Calculated properties

Calculations on LaMnCrGe2 in I-4m2 with DFT-PBE (remark: not the ground state) yield a heat of formation of -0.4 eV atom⁻¹. In the lab, Si3N4 (c (cubic), Fd-3m) shows a band gap of 4.8 eV. With DFT (LDA), we obtain for willemite-II silicon nitride a theoretical E_g (direct) of 4.120 eV. Calculations on Al2PBi in R-3m (under biaxial strain of +2.4% in the (0001) plane, other dimensions fixed) with DFT-PBE yield a total density of states (TDOS) at E_F of 0.426 states/eV per atom and a Fermi velocity averaged over the Fermi surface of 9.347 10⁵ m/s. Calculations on LiPCrO4 in Pnma with PBE+U yield an atomic volume of 11 Å^3/atom. Calculations on ordered Mg0.5Zn0.5F2 in Cmmm with B3LYP yield a theoretical E_g (direct) of 7.495 eV. With DFT-PBEsol, we obtain for ordered PtGe0.4Si0.6 in C2/m (at the lattice parameters of Co5Ge2Si3) a DOS within ~0.2 eV of E_F of 0.277 states/eV per atom. When unstrained TlInS2 (monoclinic layered, C2/c) is measured, the smallest direct gap is 2.28 eV (300 K, optical measurements). With GW (G0W0 from PBEsol), we obtain for TlSe-type thallium indium disulfide (shear strain of +4.5% between the [001] and [100] directions) a theoretical E_g (direct) of 1.644 eV. With optB86b-vdW, we obtain for FeRhNi2 in Pmm2 (on the lattice of FeCoNi2) a DOS within ~0.2 eV of E_F of 1.001 states/eV per atom, a spin polarization around the Fermi energy of -7.90 % and a largest local magnetic moment (spin contribution) of 2.748 μB.